Simulation summary

With DFT-PBE, we obtain for Ti<sub>2</sub>Pb<sub>3</sub>O<sub>7</sub> (I4/mmm, #139) an average volume per atom of 13.8 Å3/atom. Calculations on cubic potassium cadmium trifluoride (Pm-3m, #221) with PBEsol+U yield an average volume per atom of 16.9 Å3/atom. When KCdF3 (Pnma) is measured, the volume is 16.13 Å³/atom (diffraction).